Computed values

Task: estimate the Boltzmann equation in the hybrid HSE06 result for orthorhombic Cu2ZnSiTe2S2 (space group #42) (temperature: 300).
Answer: direction-averaged lattice thermal conductivity κ_lat at 300 K from the HSE06 phonon BTE 4.21 W/(m·K), κL along the lowest-κ direction at 300 K (HSE06, BTE) 3.67 W/(m·K), κph anisotropy ratio (max/min, 300 K, HSE06-BTE) 1.32, avg. phonon linewidth/frequency (300 K, BTE, HSE06) 3.08 % and relative coherence contribution to the lattice thermal conductivity at 300 K (BTE, HSE06) 2.43 %

Task: estimate the Boltzmann equation in the hybrid HSE06 result for trigonal Ba2MgH6 (space group #164) (temperature: 300).
Answer: direction-averaged lattice thermal conductivity κ_lat at 300 K from the HSE06 phonon BTE 4.93 W/(m·K), κL along the lowest-κ direction at 300 K (HSE06, BTE) 4.59 W/(m·K), κph anisotropy ratio (max/min, 300 K, HSE06-BTE) 1.22, avg. phonon linewidth/frequency (300 K, BTE, HSE06) 3.58 % and relative coherence contribution to the lattice thermal conductivity at 300 K (BTE, HSE06) 4.60 %

Q: What does Boltzmann equation in the hybrid HSE06 give for ilmenite-type MnSnO3 (space group #148) (temperature: 300) (remark: without scattering by spins)?
A: The direction-averaged lattice thermal conductivity κ_lat at 300 K from the HSE06 phonon BTE is 8.04 W/(m·K), the κL along the lowest-κ direction at 300 K (HSE06, BTE) is 6.61 W/(m·K) and the κph anisotropy ratio (max/min, 300 K, HSE06-BTE) is 1.33.

Q: What does Boltzmann equation in the hybrid HSE06 give for trigonal LiLuTe2 (space group #156) (temperature: 300)?
A: The direction-averaged lattice thermal conductivity κ_lat at 300 K from the HSE06 phonon BTE is 4.13 W/(m·K), the κL along the lowest-κ direction at 300 K (HSE06, BTE) is 2.81 W/(m·K), the κph anisotropy ratio (max/min, 300 K, HSE06-BTE) is 1.70 and the avg. phonon linewidth/frequency (300 K, BTE, HSE06) is 1.89 %.

Task: estimate the Boltzmann equation in the hybrid HSE06 result for monoclinic BaFeTeO6 (space group #5) (temperature: 300) (remark: without scattering by spins).
Answer: direction-averaged lattice thermal conductivity κ_lat at 300 K from the HSE06 phonon BTE 5.19 W/(m·K), κL along the lowest-κ direction at 300 K (HSE06, BTE) 3.52 W/(m·K) and κph anisotropy ratio (max/min, 300 K, HSE06-BTE) 1.78

Q: What does Boltzmann equation in the hybrid HSE06 give for tetragonal YAgTe2 (space group #113) (temperature: 300)?
A: The direction-averaged lattice thermal conductivity κ_lat at 300 K from the HSE06 phonon BTE is 1.13 W/(m·K), the κL along the lowest-κ direction at 300 K (HSE06, BTE) is 1.12 W/(m·K), the κph anisotropy ratio (max/min, 300 K, HSE06-BTE) is 1.01, the avg. phonon linewidth/frequency (300 K, BTE, HSE06) is 4.48 % and the relative coherence contribution to the lattice thermal conductivity at 300 K (BTE, HSE06) is 14.03 %.

Task: estimate the Boltzmann equation in the hybrid HSE06 result for orthorhombic Na3AlAs2 (space group #72) (temperature: 300).
Answer: direction-averaged lattice thermal conductivity κ_lat at 300 K from the HSE06 phonon BTE 1.08 W/(m·K), κL along the lowest-κ direction at 300 K (HSE06, BTE) 0.95 W/(m·K), κph anisotropy ratio (max/min, 300 K, HSE06-BTE) 1.39, avg. phonon linewidth/frequency (300 K, BTE, HSE06) 6.50 % and relative coherence contribution to the lattice thermal conductivity at 300 K (BTE, HSE06) 21.00 %

Task: estimate the Boltzmann equation in the hybrid HSE06 result for cubic Mg3CdTe4 (space group #215) (temperature: 300).
Answer: direction-averaged lattice thermal conductivity κ_lat at 300 K from the HSE06 phonon BTE 7.74 W/(m·K), κL along the lowest-κ direction at 300 K (HSE06, BTE) 7.74 W/(m·K), κph anisotropy ratio (max/min, 300 K, HSE06-BTE) 1.00, avg. phonon linewidth/frequency (300 K, BTE, HSE06) 0.97 % and relative coherence contribution to the lattice thermal conductivity at 300 K (BTE, HSE06) 1.22 %

Q: What does Boltzmann equation in the hybrid HSE06 give for Ruddlesden–Popper Sr3Sn2O7 (space group #36) (temperature: 300)?
A: The direction-averaged lattice thermal conductivity κ_lat at 300 K from the HSE06 phonon BTE is 2.67 W/(m·K), the κL along the lowest-κ direction at 300 K (HSE06, BTE) is 2.31 W/(m·K), the κph anisotropy ratio (max/min, 300 K, HSE06-BTE) is 1.28, the avg. phonon linewidth/frequency (300 K, BTE, HSE06) is 3.68 % and the relative coherence contribution to the lattice thermal conductivity at 300 K (BTE, HSE06) is 21.22 %.

Q: What does Boltzmann equation in the hybrid HSE06 give for orthorhombic Pb2PtO6 (space group #58) (temperature: 300)?
A: The direction-averaged lattice thermal conductivity κ_lat at 300 K from the HSE06 phonon BTE is 14.61 W/(m·K), the κL along the lowest-κ direction at 300 K (HSE06, BTE) is 8.80 W/(m·K), the κph anisotropy ratio (max/min, 300 K, HSE06-BTE) is 2.43, the avg. phonon linewidth/frequency (300 K, BTE, HSE06) is 1.10 % and the relative coherence contribution to the lattice thermal conductivity at 300 K (BTE, HSE06) is 1.00 %.

Task: estimate the Boltzmann equation in the hybrid HSE06 result for tetragonal ZrOS (space group P4/nmm) (temperature: 300).
Answer: direction-averaged lattice thermal conductivity κ_lat at 300 K from the HSE06 phonon BTE 17.20 W/(m·K), κL along the lowest-κ direction at 300 K (HSE06, BTE) 11.30 W/(m·K), κph anisotropy ratio (max/min, 300 K, HSE06-BTE) 1.78, avg. phonon linewidth/frequency (300 K, BTE, HSE06) 0.91 % and relative coherence contribution to the lattice thermal conductivity at 300 K (BTE, HSE06) 1.31 %

Task: estimate the Boltzmann equation in the hybrid HSE06 result for scheelite ZrGeO4 (temperature: 300).
Answer: direction-averaged lattice thermal conductivity κ_lat at 300 K from the HSE06 phonon BTE 13.07 W/(m·K), κL along the lowest-κ direction at 300 K (HSE06, BTE) 9.23 W/(m·K), κph anisotropy ratio (max/min, 300 K, HSE06-BTE) 1.62, avg. phonon linewidth/frequency (300 K, BTE, HSE06) 1.11 % and relative coherence contribution to the lattice thermal conductivity at 300 K (BTE, HSE06) 3.03 %

Q: What does Boltzmann equation in the hybrid HSE06 give for rhombohedral ZnAlAsS (space group #160) (temperature: 300)?
A: The direction-averaged lattice thermal conductivity κ_lat at 300 K from the HSE06 phonon BTE is 17.88 W/(m·K), the κL along the lowest-κ direction at 300 K (HSE06, BTE) is 17.82 W/(m·K), the κph anisotropy ratio (max/min, 300 K, HSE06-BTE) is 1.01, the avg. phonon linewidth/frequency (300 K, BTE, HSE06) is 1.00 % and the relative coherence contribution to the lattice thermal conductivity at 300 K (BTE, HSE06) is 1.00 %.

Task: estimate the Boltzmann equation in the hybrid HSE06 result for orthorhombic Al4As2O9 (space group #55) (temperature: 300).
Answer: direction-averaged lattice thermal conductivity κ_lat at 300 K from the HSE06 phonon BTE 16.15 W/(m·K), κL along the lowest-κ direction at 300 K (HSE06, BTE) 12.27 W/(m·K), κph anisotropy ratio (max/min, 300 K, HSE06-BTE) 1.68, avg. phonon linewidth/frequency (300 K, BTE, HSE06) 0.84 % and relative coherence contribution to the lattice thermal conductivity at 300 K (BTE, HSE06) 3.28 %

Task: estimate the Boltzmann equation in the hybrid HSE06 result for Na5VO5 (space group Pbcm) (temperature: 300).
Answer: direction-averaged lattice thermal conductivity κ_lat at 300 K from the HSE06 phonon BTE 1.78 W/(m·K), κL along the lowest-κ direction at 300 K (HSE06, BTE) 1.45 W/(m·K), κph anisotropy ratio (max/min, 300 K, HSE06-BTE) 1.37, avg. phonon linewidth/frequency (300 K, BTE, HSE06) 4.20 % and relative coherence contribution to the lattice thermal conductivity at 300 K (BTE, HSE06) 34.33 %

Q: What does Boltzmann equation in the hybrid HSE06 give for chalcopyrite MgGeP2 (temperature: 300)?
A: The direction-averaged lattice thermal conductivity κ_lat at 300 K from the HSE06 phonon BTE is 24.23 W/(m·K), the κL along the lowest-κ direction at 300 K (HSE06, BTE) is 23.18 W/(m·K), the κph anisotropy ratio (max/min, 300 K, HSE06-BTE) is 1.14, the avg. phonon linewidth/frequency (300 K, BTE, HSE06) is 0.67 % and the relative coherence contribution to the lattice thermal conductivity at 300 K (BTE, HSE06) is 0.88 %.

Task: estimate the Boltzmann equation in the hybrid HSE06 result for orthorhombic MgSiN2 (space group Pna21) (temperature: 300).
Answer: direction-averaged lattice thermal conductivity κ_lat at 300 K from the HSE06 phonon BTE 58.52 W/(m·K), κL along the lowest-κ direction at 300 K (HSE06, BTE) 53.64 W/(m·K), κph anisotropy ratio (max/min, 300 K, HSE06-BTE) 1.14, avg. phonon linewidth/frequency (300 K, BTE, HSE06) 0.42 % and relative coherence contribution to the lattice thermal conductivity at 300 K (BTE, HSE06) 0.54 %
In the lab, MgSiN2 (Pna21) shows a thermal conductivity of 23 W/(m K) (polycrystal, 300 K).

Q: What does Boltzmann equation in the hybrid HSE06 give for rocksaline MgMoN2 (temperature: 300)?
A: The direction-averaged lattice thermal conductivity κ_lat at 300 K from the HSE06 phonon BTE is 59.69 W/(m·K), the κL along the lowest-κ direction at 300 K (HSE06, BTE) is 31.83 W/(m·K), the κph anisotropy ratio (max/min, 300 K, HSE06-BTE) is 2.31, the avg. phonon linewidth/frequency (300 K, BTE, HSE06) is 0.44 % and the relative coherence contribution to the lattice thermal conductivity at 300 K (BTE, HSE06) is 0.25 %.

Q: What does Boltzmann equation in the hybrid HSE06+D3 give for monoclinic HgGa2Se3 (space group #12) (temperature: 300, grain: 20)?
A: The direction-averaged lattice thermal conductivity κ_lat at 300 K from the HSE06 phonon BTE is 2.35 W/(m·K), the κL along the lowest-κ direction at 300 K (HSE06, BTE) is 0.88 W/(m·K), the κph anisotropy ratio (max/min, 300 K, HSE06-BTE) is 5.26, the avg. phonon linewidth/frequency (300 K, BTE, HSE06) is 1.70 %, the relative coherence contribution to the lattice thermal conductivity at 300 K (BTE, HSE06) is 3.00 % and the average lattice thermal conductivity at 300 K for a grain size of 20 nm (HSE06) is 0.990 W/(m·K).

Task: estimate the Boltzmann equation in the hybrid HSE06 result for TiSn2O4 (space group P42/mbc) (temperature: 300).
Answer: direction-averaged lattice thermal conductivity κ_lat at 300 K from the HSE06 phonon BTE 2.46 W/(m·K), κL along the lowest-κ direction at 300 K (HSE06, BTE) 1.42 W/(m·K), κph anisotropy ratio (max/min, 300 K, HSE06-BTE) 3.20, avg. phonon linewidth/frequency (300 K, BTE, HSE06) 7.94 % and relative coherence contribution to the lattice thermal conductivity at 300 K (BTE, HSE06) 24.02 %

Q: What does Boltzmann equation in the hybrid HSE06 give for B4 MgSe (temperature: 300)?
A: The direction-averaged lattice thermal conductivity κ_lat at 300 K from the HSE06 phonon BTE is 23.61 W/(m·K), the κL along the lowest-κ direction at 300 K (HSE06, BTE) is 22.23 W/(m·K), the κph anisotropy ratio (max/min, 300 K, HSE06-BTE) is 1.19, the avg. phonon linewidth/frequency (300 K, BTE, HSE06) is 0.80 % and the relative coherence contribution to the lattice thermal conductivity at 300 K (BTE, HSE06) is 0.16 %.

Q: What does Boltzmann equation in the hybrid HSE06 give for HfTiN2 (space group P63/mmc) (temperature: 300, grain: 20) (remark: without scattering by electrons; metallic, and in good metals electrons carry most of the heat; the lattice part leaves out scattering by electrons, so may be too high)?
A: The direction-averaged lattice thermal conductivity κ_lat at 300 K from the HSE06 phonon BTE is 39.20 W/(m·K), the κL along the lowest-κ direction at 300 K (HSE06, BTE) is 25.73 W/(m·K), the κph anisotropy ratio (max/min, 300 K, HSE06-BTE) is 1.78 and the average lattice thermal conductivity at 300 K for a grain size of 20 nm (HSE06) is 9.14 W/(m·K).

Task: estimate the Boltzmann equation in the hybrid HSE06 result for Zn3BeS4 (space group I-42m) (temperature: 300).
Answer: direction-averaged lattice thermal conductivity κ_lat at 300 K from the HSE06 phonon BTE 18.70 W/(m·K), HSE06 lattice thermal conductivity along the least conductive direction at 300 K 18.2 W/(m·K), κph anisotropy ratio (max/min, 300 K, HSE06-BTE) 1.08, avg. phonon linewidth/frequency (300 K, BTE, HSE06) 0.74 % and relative coherence contribution to the lattice thermal conductivity at 300 K (BTE, HSE06) 0.54 %

Q: What does Boltzmann equation in the hybrid HSE06 give for Cu2HgSnTe2Se2 (space group C2) (temperature: 300) (remark: k-mesh untested)?
A: The direction-averaged lattice thermal conductivity κ_lat at 300 K from the HSE06 phonon BTE is 2.06 W/(m·K), the κL along the lowest-κ direction at 300 K (HSE06, BTE) is 1.63 W/(m·K) and the κph anisotropy ratio (max/min, 300 K, HSE06-BTE) is 1.42.

Q: What does Boltzmann equation in the hybrid HSE06 give for Cr2SiO4 (space group Fddd) (temperature: 300) (remark: without scattering by spins)?
A: The direction-averaged lattice thermal conductivity κ_lat at 300 K from the HSE06 phonon BTE is 14.73 W/(m·K), the κL along the lowest-κ direction at 300 K (HSE06, BTE) is 6.40 W/(m·K) and the κph anisotropy ratio (max/min, 300 K, HSE06-BTE) is 3.61.

Q: What does Boltzmann equation in the hybrid HSE06 give for rhombohedral Zn2ScSbO6 (space group #146) (temperature: 300)?
A: The direction-averaged lattice thermal conductivity κ_lat at 300 K from the HSE06 phonon BTE is 4.69 W/(m·K), the κL along the lowest-κ direction at 300 K (HSE06, BTE) is 4.56 W/(m·K), the κph anisotropy ratio (max/min, 300 K, HSE06-BTE) is 1.04, the avg. phonon linewidth/frequency (300 K, BTE, HSE06) is 2.72 % and the relative coherence contribution to the lattice thermal conductivity at 300 K (BTE, HSE06) is 9.45 %.

Task: estimate the Boltzmann equation in the hybrid HSE06 result for tetragonal Ag2MgSiTe4 (space group #121) (temperature: 300).
Answer: direction-averaged lattice thermal conductivity κ_lat at 300 K from the HSE06 phonon BTE 1.40 W/(m·K), κL along the lowest-κ direction at 300 K (HSE06, BTE) 1.17 W/(m·K), κph anisotropy ratio (max/min, 300 K, HSE06-BTE) 1.30, avg. phonon linewidth/frequency (300 K, BTE, HSE06) 3.23 % and relative coherence contribution to the lattice thermal conductivity at 300 K (BTE, HSE06) 6.37 %

Task: estimate the Boltzmann equation in the hybrid HSE06 result for monoclinic Ag2HgGeTe3Se (space group #8) (temperature: 300) (remark: k-mesh untested).
Answer: direction-averaged lattice thermal conductivity κ_lat at 300 K from the HSE06 phonon BTE 0.48 W/(m·K), κL along the lowest-κ direction at 300 K (HSE06, BTE) 0.45 W/(m·K) and κph anisotropy ratio (max/min, 300 K, HSE06-BTE) 1.11

Task: estimate the Boltzmann equation in the hybrid HSE06 result for tetragonal Cu2GaBS4 (space group #82) (temperature: 300).
Answer: direction-averaged lattice thermal conductivity κ_lat at 300 K from the HSE06 phonon BTE 5.94 W/(m·K), κL along the lowest-κ direction at 300 K (HSE06, BTE) 5.83 W/(m·K), κph anisotropy ratio (max/min, 300 K, HSE06-BTE) 1.05, avg. phonon linewidth/frequency (300 K, BTE, HSE06) 1.99 % and relative coherence contribution to the lattice thermal conductivity at 300 K (BTE, HSE06) 1.97 %

Q: What does Boltzmann equation in the hybrid HSE06 give for trigonal AlSiCN (space group #156) (temperature: 300)?
A: The direction-averaged lattice thermal conductivity κ_lat at 300 K from the HSE06 phonon BTE is 313.57 W/(m·K), the κL along the lowest-κ direction at 300 K (HSE06, BTE) is 240.46 W/(m·K), the κph anisotropy ratio (max/min, 300 K, HSE06-BTE) is 1.46, the avg. phonon linewidth/frequency (300 K, BTE, HSE06) is 0.20 % and the relative coherence contribution to the lattice thermal conductivity at 300 K (BTE, HSE06) is 0.00 %.

Q: What does Boltzmann equation in the hybrid HSE06 give for TiV2O6 (space group Cm) (temperature: 300) (remark: without scattering by spins)?
A: The direction-averaged lattice thermal conductivity κ_lat at 300 K from the HSE06 phonon BTE is 8.24 W/(m·K), the κL along the lowest-κ direction at 300 K (HSE06, BTE) is 5.75 W/(m·K) and the κph anisotropy ratio (max/min, 300 K, HSE06-BTE) is 1.72.

Task: estimate the Boltzmann equation in the hybrid HSE06 result for tetragonal MgZn4Se5 (space group #82) (temperature: 300, grain: 20).
Answer: direction-averaged lattice thermal conductivity κ_lat at 300 K from the HSE06 phonon BTE 12.70 W/(m·K), κL along the lowest-κ direction at 300 K (HSE06, BTE) 12.29 W/(m·K), κph anisotropy ratio (max/min, 300 K, HSE06-BTE) 1.05, avg. phonon linewidth/frequency (300 K, BTE, HSE06) 0.89 %, relative coherence contribution to the lattice thermal conductivity at 300 K (BTE, HSE06) 1.14 % and average lattice thermal conductivity at 300 K for a grain size of 20 nm (HSE06) 2.69 W/(m·K)